According to PET-MAD-S 1.6 (machine-learned potential), ordered Al0.25Ga0.75As0.25Sb0.75 (space group Pmm2, No. 25) has a Hill-averaged shear modulus GH of 32.13 GPa, a VRH Young's modulus of 80.40 GPa, a max. Γ phonon freq. (computed cell) of 334.7 cm⁻¹, a mixing enthalpy with respect to Pmm2 Ga4AsSb3 and Pmm2 Al4AsSb3 of -7.249 meV per atom, a Poisson's ratio from the Hill-averaged bulk and shear moduli of 0.251 and a Vickers hardness predicted by an empirical model of 4.852 GPa. At the optPBE-vdW level, Mg2CdZnO4 (space group P-4m2) shows a Hill-averaged shear modulus GH of 35.19 GPa, a VRH Young's modulus of 95.59 GPa, an elastic constant C11 of 180.5 GPa, an elastic constant C12 of 56.74 GPa and an elastic constant C13 of 100.8 GPa. According to r2SCAN, GaAl2P3 (space group Imm2, No. 44) has a Hill-averaged shear modulus GH of 54.08 GPa, a VRH Young's modulus of 135.2 GPa, a Poisson's ratio from the Hill-averaged bulk and shear moduli of 0.250, a Vickers hardness predicted by an empirical model of 8.167 GPa and a speed of sound (longitudinal, polycrystalline) of 7.436 km/s. According to r2SCAN, MgZrN2 (space group R-3m, No. 166) has a Hill-averaged shear modulus GH of 134.5 GPa, a VRH Young's modulus of 326.9 GPa, an elastic constant C11 of 449.6 GPa, an elastic constant C12 of 102.0 GPa, an elastic constant C13 of 67.45 GPa and an elastic constant C33 of 363.7 GPa. According to SevenNet-l3i5 (machine-learned potential), Ca2AlGaO5 (space group Cm, No. 8) has a Hill-averaged shear modulus GH of 59.49 GPa, a VRH Young's modulus of 153.6 GPa, a max. Γ phonon freq. (computed cell) of 767.7 cm⁻¹, a mixing enthalpy with respect to Fmmm Ca2Al2O5 and Fmmm Ca2Ga2O5 of 2.072 meV per atom, a Poisson's ratio from the Hill-averaged bulk and shear moduli of 0.291 and a speed of sound (longitudinal, polycrystalline) of 7.207 km/s. According to PET-OMAD-S (machine-learned potential), α-quartz SiO2 (space group P3221) has a Hill-averaged shear modulus GH of 40.87 GPa, a VRH Young's modulus of 87.55 GPa, an E − E(P41212) of -0.20 meV per atom, a Poisson's ratio from the Hill-averaged bulk and shear moduli of 0.071, a speed of sound (longitudinal, polycrystalline) of 5.857 km/s and a shear sound speed (polycrystalline) of 3.980 km/s. In the lab, it shows a shear modulus of 44.3 GPa (295 K, Voigt-Reuss-Hill average of measured elastic constants), a Young's modulus of 76 GPa (quartz, single crystal, whisker, along whisker axis), a Poisson's ratio of 0.077 (quartz, single crystal, isotropic average), a longitudinal speed of sound of 5900 m/s (quartz) and a transverse speed of sound of 4.05 km/s (Voigt-Reuss-Hill average of measured elastic constants). At the SevenNet-0 (machine-learned potential) level, Nb6Mn4AgPd (space group I4/mmm) shows a Hill-averaged shear modulus GH of 50.40 GPa, a VRH Young's modulus of 138.5 GPa, a max. Γ phonon freq. (computed cell) of 241.3 cm⁻¹, a mixing enthalpy with respect to P4/mmm Nb3Mn2Pd and P4/mmm Nb3Mn2Ag of -0.679 meV per atom, a Poisson's ratio from the Hill-averaged bulk and shear moduli of 0.374 and a speed of sound (longitudinal, polycrystalline) of 5.348 km/s. According to PET-OMat-S (machine-learned potential), In3Ga4P6As (space group R3m, No. 160) has a Hill-averaged shear modulus GH of 36.93 GPa, a VRH Young's modulus of 93.05 GPa, an elastic constant C11 of 118.0 GPa, an elastic constant C12 of 40.15 GPa, an elastic constant C13 of 32.35 GPa and an elastic constant C33 of 135.9 GPa. At the MACE-MPA-0 (machine-learned potential) level, ordered In0.5Al0.5P0.5Sb0.5 (space group P2221, No. 17) shows a Hill-averaged shear modulus GH of 25.85 GPa, a VRH Young's modulus of 67.73 GPa, a Poisson's ratio from the Hill-averaged bulk and shear moduli of 0.310, a Vickers hardness predicted by an empirical model of 3.903 GPa, a speed of sound (longitudinal, polycrystalline) of 4.615 km/s and a shear sound speed (polycrystalline) of 2.421 km/s. According to SevenNet-0 (machine-learned potential), SrPt3Zn2 (space group P6/mmm, No. 191) has a Hill-averaged shear modulus GH of 39.49 GPa, a VRH Young's modulus of 107.8 GPa, an elastic constant C11 of 188.3 GPa, an elastic constant C12 of 106.9 GPa, an elastic constant C13 of 99.74 GPa and an elastic constant C33 of 209.5 GPa. According to SevenNet-0+D3(BJ) (machine-learned potential), Y2AsPSe8 (space group C2, No. 5) (remark: doubtful: it relaxed to a cell whose proportions differ from the given one's by over 8%) has a Hill-averaged shear modulus GH of 9.16 GPa, a VRH Young's modulus of 25.31 GPa, a Poisson's ratio from the Hill-averaged bulk and shear moduli of 0.381, a speed of sound (longitudinal, polycrystalline) of 3.118 km/s, a shear sound speed (polycrystalline) of 1.367 km/s and a Debye temperature from elastic constants of 155.4 K. According to SevenNet-0 (machine-learned potential), Mo3Rh (space group Pm-3n, No. 223) has a Hill-averaged shear modulus GH of 71.50 GPa, a VRH Young's modulus of 197.7 GPa, an elastic constant C11 of 453.3 GPa, an elastic constant C12 of 193.7 GPa, an elastic constant C44 of 46.87 GPa and a Poisson's ratio from the Hill-averaged bulk and shear moduli of 0.382.